Simulation summary

compound, symmetry, system, theory, remark, result, lab value
vacancy-ordered double perovskite Rb2SnBr6, #225, -, PBEsol, -, unit-cell parameter a 10.63 angstrom; crystallographic density Dx 4.257 g/cm^3; ⟨dNN⟩ 2.870 angstrom; shortest Rb–X distance (X in the first shell) 3.757 angstrom; distance from rubidium to the furthest atom in its first coordination sphere 3.757 angstrom, a = 10.678 Å (powder X-ray diffraction)
RuPdSi2, #31, -, RPBE, doubtful: it includes the strain energy of another functional's geometry, heat of formation -0.56 eV/atom, -
Hf3TiN4, C2/m, "+1.5% biaxial strain in the (010) plane, other dimensions held", PBE, -, electronic DOS in a window of about ±0.2 eV centered on the Fermi energy 0.391 states/eV per atom; strain energy Es 9.309 meV/atom; average of the two in-plane principal stresses (tension taken as positive) 8.472 GPa, -
Cd2SSe, P4/nmm, -, r2SCAN+rVV10, without LO-TO splitting, highest phonon wavenumber at q = 0 (without LO–TO splitting) 267 cm^-1, -